Computed values

barium gold germanide (Ba2Au3Ge5) (space group P-4m2) by a learned potential, at 300 K with vibrations, on a structure that the potential relaxed and DFT didn't → volume at 300 K from a machine-learned potential including vibrational effects 22.38 Å3/atom
intermetallic Tb2MgPd (space group Fm-3m) by a learned potential, at 300 K with vibrations, on a structure that the potential relaxed and DFT didn't → volume at 300 K from a machine-learned potential including vibrational effects 23.92 Å3/atom
intermetallic Y2MgRh (space group Fm-3m) by a learned potential, at 300 K with vibrations, on a structure that the potential relaxed and DFT didn't → volume at 300 K from a machine-learned potential including vibrational effects 22.70 Å3/atom
Rh5Zn2GaB2 (space group P4/mbm) by a learned potential, at 300 K with vibrations, on a structure that the potential relaxed and DFT didn't → volume at 300 K from a machine-learned potential including vibrational effects 12.34 Å3/atom
zirconium mercury nitride (Zr5Hg3N) (space group P6_3/mcm) by a learned potential, at 300 K with vibrations, on a structure that the potential relaxed and DFT didn't → volume at 300 K from a machine-learned potential including vibrational effects 19.06 Å3/atom
TaOsSb (space group F-43m) by a learned potential, at 300 K with vibrations, on a structure that the potential relaxed and DFT didn't → volume at 300 K from a machine-learned potential including vibrational effects 19.67 Å3/atom
T′-CuO4Sm2 by a learned potential, at 300 K with vibrations, on a structure that the potential relaxed and DFT didn't → volume at 300 K from a machine-learned potential including vibrational effects 12.96 Å3/atom
zirconium bismuth arsenide (Zr5Bi3As) (space group P6_3/mcm) by a learned potential, at 300 K with vibrations, on a structure that the potential relaxed and DFT didn't → volume at 300 K from a machine-learned potential including vibrational effects 22.08 Å3/atom
lithium zinc iron oxide (LiZn2FeO4) (space group I4/mmm) by a learned potential, at 300 K with vibrations, on a structure that the potential relaxed and DFT didn't → volume at 300 K from a machine-learned potential including vibrational effects 9.42 Å3/atom
Zr5Sn3Si (space group P63/mcm) by a learned potential, at 300 K with vibrations, on a structure that the potential relaxed and DFT didn't → volume at 300 K from a machine-learned potential including vibrational effects 20.91 Å3/atom
intermetallic MoZn9 (space group R3m) by a learned potential, at 300 K with vibrations, on a structure that the potential relaxed and DFT didn't → volume at 300 K from a machine-learned potential including vibrational effects 14.93 Å3/atom
BaCu2Ge2O7 (space group Pnma) by a learned potential, at 300 K with vibrations, on a structure that the potential relaxed and DFT didn't → volume at 300 K from a machine-learned potential including vibrational effects 13.83 Å3/atom; vs measured: volume = 13.83 Å³/atom (diffraction)
platinum aluminum niobium oxide (Pt2AlNbO8) (space group Imm2) by a learned potential, at 300 K with vibrations, on a structure that the potential relaxed and DFT didn't → volume at 300 K from a machine-learned potential including vibrational effects 10.52 Å3/atom
K3ScB2O6 (space group Pnnm) by a learned potential, at 300 K with vibrations, on a structure that the potential relaxed and DFT didn't → volume at 300 K from a machine-learned potential including vibrational effects 13.44 Å3/atom
zirconium titanium iridium nitride (Zr3Ti2Ir3N) (space group P6_3/mcm) by a learned potential, at 300 K with vibrations, on a structure that the potential relaxed and DFT didn't → volume at 300 K from a machine-learned potential including vibrational effects 15.82 Å3/atom
intermetallic Ir3In3Pb4 (space group Im-3m) by a learned potential, at 300 K with vibrations, on a structure that the potential relaxed and DFT didn't → volume at 300 K from a machine-learned potential including vibrational effects 22.04 Å3/atom